With rSCAN, we obtain for TaTi$_{3}$Si$_{3}$Ge [#6] a DOS within ~0.2 eV of E$_{F}$ of 0.544 states/eV per atom.
Calculations on Na$_{2}$ZnTaO$_{4}$ [#187] with r²SCAN yield a DOS within ~0.2 eV of E$_{F}$ of 0.116 states/eV per atom.
Calculations on Pb$_{2}$NCl [#166] with DFT-LDA yield a DOS within ~0.2 eV of E$_{F}$ of 0.124 states/eV per atom, an isotropic shear modulus μ (Hill approximation) of 27.16 GPa, a modulus of elasticity (Hill average) of 72.31 GPa, a C$_{11}$ of 99.80 GPa, a C$_{12}$ of 43.38 GPa and a C$_{13}$ of 59.21 GPa.
Calculations on NiPt [#166] with r²SCAN yield a DOS within ~0.2 eV of E$_{F}$ of 0.657 states/eV per atom, a Fermi-surface average of v$_{F}$ of 5.460 10⁵ m/s, a spin polarisation in the vicinity of the Fermi level of -48.88 % and a maximum local spin moment of 0.924 μ_B. In experiments on Ni0.5Pt0.5 (alloy, Fm-3m), the ordered moment is 0.28 μB (for Ni, magnetic diffuse neutron scattering).
With vdW-DF, we obtain for In$_{2}$PBi [#160] (uniaxial strain ∥ [11-20]: -1.6%) a DOS within ~0.2 eV of E$_{F}$ of 0.202 states/eV per atom, a Fermi-surface average of v$_{F}$ of 3.488 10⁵ m/s, an E(ε) − E(0) of 0.856 meV atom⁻¹ and a uniaxial stress σ (positive in tension) of -0.521 GPa.
With DFT-LDA, we obtain for TiSe$_{2}$ [#137] (at 2 GPa) (remark: doubtful) a DOS within ~0.2 eV of E$_{F}$ of 0.286 states/eV per atom.
Calculations on ordered Ta$_{0.5}$Nb$_{0.5}$Co$_{3}$ [#123] with WC yield a DOS within ~0.2 eV of E$_{F}$ of 0.943 states/eV per atom.
Calculations on LaBiFe$_{2}$O$_{6}$ [#146] (FM state) with revTPSS yield a DOS within ~0.2 eV of E$_{F}$ of 0.519 states/eV per atom, a spin polarisation in the vicinity of the Fermi level of -44.93 % and a maximum local spin moment of 3.615 μ_B.
Calculations on HfMoCN [P3m1] (+3% biaxial strain in the (0001) plane, other dimensions held) with GGA-PBE yield a DOS within ~0.2 eV of E$_{F}$ of 0.456 states/eV per atom and a Fermi-surface average of v$_{F}$ of 3.699 10⁵ m/s.
With DFT-LDA, we obtain for Ge2Ga2Te5 [P-3m1] (remark: doubtful) a DOS within ~0.2 eV of E$_{F}$ of 0.383 states/eV per atom.
With SCAN, we obtain for Sr$_{2}$ZrNbO$_{6}$ [#123] (P4mm starting geometry) a DOS within ~0.2 eV of E$_{F}$ of 0.228 states/eV per atom.
With DFT-LDA, we obtain for AuZnP$_{3}$ [#12] a DOS within ~0.2 eV of E$_{F}$ of 0.245 states/eV per atom.
With GGA-PBEsol, we obtain for δ-WN (uniaxial strain ∥ [11-20]: -1.5%) a DOS within ~0.2 eV of E$_{F}$ of 0.494 states/eV per atom, a Fermi-surface average of v$_{F}$ of 7.327 10⁵ m/s, an E(ε) − E(0) of 4.015 meV atom⁻¹ and a uniaxial stress σ (positive in tension) of -8.593 GPa.
Calculations on Ag$_{6}$GaSb [#25] (uniaxial ε_[100] = -2.25%, ε$_{⊥}$ = 0) with GGA-PBEsol yield a DOS within ~0.2 eV of E$_{F}$ of 0.283 states/eV per atom, an E(ε) − E(0) of 4.183 meV atom⁻¹ and a uniaxial stress σ (positive in tension) of -3.508 GPa.
With r²SCAN, we obtain for SrNbO$_{3}$ [#127] (uniaxial strain ∥ [001]: +0.8%) a DOS within ~0.2 eV of E$_{F}$ of 0.249 states/eV per atom.
Calculations on Ti2WMoSi4 [Pm] (+3% biaxial strain in the (001) plane) with RPBE yield a DOS within ~0.2 eV of E$_{F}$ of 0.440 states/eV per atom.
With GGA-PBEsol, we obtain for a 2D sheet of GeGa$_{2}$Te$_{4}$ a DOS within ~0.2 eV of E$_{F}$ of 0.211 states/eV per atom.
With DFT-LDA, we obtain for Ca$_{2}$TiNiO$_{6}$ [#123] (remark: doubtful) a DOS within ~0.2 eV of E$_{F}$ of 0.382 states/eV per atom.
With r²SCAN, we obtain for NiAgCu$_{2}$ [#3] (under biaxial strain of +4.5% in the (001) plane, other dimensions fixed) a DOS within ~0.2 eV of E$_{F}$ of 0.534 states/eV per atom.
Calculations on AlAg [#12] with r²SCAN yield a DOS within ~0.2 eV of E$_{F}$ of 0.349 states/eV per atom and a Fermi-surface average of v$_{F}$ of 9.887 10⁵ m/s.
Calculations on In4Te [P-421c] with GGA-PBEsol yield a DOS within ~0.2 eV of E$_{F}$ of 0.516 states/eV per atom.
With r²SCAN, we obtain for Pd$_{3}$NiGe$_{4}$ [#6] a DOS within ~0.2 eV of E$_{F}$ of 0.261 states/eV per atom.
With GGA-PBE, we obtain for ZrTa4C5 [C2/m] (-2.4% biaxial strain in the (001) plane) a DOS within ~0.2 eV of E$_{F}$ of 0.289 states/eV per atom, an E(ε) − E(0) of 30.09 meV atom⁻¹ and an average in-plane stress (tensile positive) of -17.89 GPa.
Calculations on WNb3 [P4/mmm] with GGA-PBE yield a DOS within ~0.2 eV of E$_{F}$ of 1.139 states/eV per atom, a Fermi-surface average of v$_{F}$ of 5.390 10⁵ m/s, an isotropic shear modulus μ (Hill approximation) of 38.39 GPa, a modulus of elasticity (Hill average) of 108.3 GPa, a C$_{11}$ of 251.1 GPa and a C$_{12}$ of 197.2 GPa.